| crystal | symmetry | case | observed | functional | remark | result |
|---|---|---|---|---|---|---|
| In2STe2 | Cm | neutral vacancy on the In sublattice, 35-site supercell | - | DD-r²SCANH | doubtful: the cell, or its vacuum, may be too small for this result | calculated largest Eg near the Fermi energy 1.215 eV; calculated highest occupied to lowest unoccupied eigenvalue gap 0.805 eV |
| WRu3Si2 | P4/mmm | neutral interstitial N atom, 24-site supercell | - | SCAN | doubtful | DOS near EF (about ±0.4 eV) 0.363 states/eV per atom |
| rock-salt strontium oxide | Fm-3m | Pb at the Sr position, 1 out of 16 | - | MACE-MPA-0 (machine-learned potential) | - | ΔE_sub 3.26 eV |
| Sc6AsS5 | C2/m | (010) surface, 5.5 Å film | - | r²SCAN+rVV10 | - | DOS near EF (about ±0.2 eV) 0.477 states/eV per atom |
| In4NPAs2 | Pmm2 | neutral P-on-In antisite (next to 2 N), 32-atom cell | - | M11 | - | calculated largest Eg near the Fermi energy 4.343 eV; calculated highest occupied to lowest unoccupied eigenvalue gap 4.343 eV |
| Ruddlesden-Popper Rb3Cd2Cl7(001) | - | 13.1-Å-thick slab | - | r2SCAN | - | surface formation energy 0.11 J/m2 |
| ZrAl8B18 | C2/m | dopants close together | - | MACE-MPA-0 (machine-learned potential) | - | pair interaction energy E_int (negative values indicate attraction) -0.183 eV |
| PtGaGe | F-43m | - | - | MACE-MPA-0 (machine-learned potential) | - | GH 21.77 GPa; VRH Young's modulus 60.85 GPa; c11 119.0 GPa; c12 88.85 GPa; c44 27.88 GPa; Poisson's ratio from the Hill-averaged bulk and shear moduli 0.397 |
| CsHS2O7 | P-1 | - | a = 5.376, b = 7.847, c = 8.679 Å (crystal structure determination, on the paper's own axes) | HSE06 | - | length of lattice vector a 5.502 angstrom; lattice parameter b 8.157 angstrom; unit cell dimension c 9.056 angstrom |
| Cu5Sb | - | (010)-oriented film, approximately 8 Å thick, with As on the outermost Sb sites | - | r2SCAN | - | calculated energy band gap 0.00 eV |
| Cd7Se6Te | I-4m2 | P at the Se position (site 2 of 3), 1 out of 12 | - | r2SCAN | doubtful | net spin magnetisation per cell 0.408 Bohr magnetons; largest local spin magnetic moment μ_spin 0.162 Bohr magnetons |
| Rh2NiGa3(110) | P4/mmm | 8.5-Å-thick slab | - | PBEsol | - | surface formation energy 1.33 J/m2 |
| ordered WS0.5Se1.5 | P3m1 | Sb at the W position (site 4 of 4), 1 out of 12 | - | optPBE-vdW | doubtful: it includes the strain energy of another functional's geometry | ΔE_sub 4.39 eV |
| YGe(100) | Pnma | 11.8-Å-thick slab | - | PBEsol | - | DOS near EF (about ±0.2 eV) 0.681 states/eV per atom |
| MgGa2Se2Te2 | C2 | - | - | LDA | - | E_f -0.58 eV atom⁻¹ |
| Cu2MoO5 | C2/m | - | - | r2SCAN | - | largest local spin magnetic moment μ_spin 0.681 Bohr magnetons |
| CaLa2Pt2 | P4/mbm | neutral Pt interstitial, 30-atom cell | - | r2SCAN | - | displacement d_max of the most displaced host atom 0.531 angstrom |
| YAg6Al4 | P-6m2 | In at the Ag position (11-fold site), 1 out of 18 | - | PBEsol | - | ΔE_sub 0.32 eV |
| MnAu2Ag6(001) | C2/m | 12.1-Å-thick slab | - | r2SCAN | doubtful | DOS spin polarization near EF -8.61 % |
| MgZrSn | P4/nmm | - | - | r²SCAN+rVV10 | - | volume per atom 22.0 Å3/atom |
| InGa3Al2As6 | P1 | Sn at the As position (site 6 of 6), 1 out of 12 | - | LDA | - | calculated highest occupied to lowest unoccupied eigenvalue gap 0.000 eV |
| CaP4(010) | P21/c | 5.2-Å-thick slab | - | BLYP | - | E_vac − E_CBM 4.24 eV |
| Ta2WMo2Si3 | C2/c | neutral W on the Ta site, 32-site supercell, all Δμ = 0 relative to the elemental phases | - | PET-MAD-S 1.6 (machine-learned potential) | - | energy of formation 0.80 eV |
| ScTi2N3(010) | Immm | 8.6-Å-thick slab | - | PBEsol | - | DOS near EF (about ±0.2 eV) 0.328 states/eV per atom |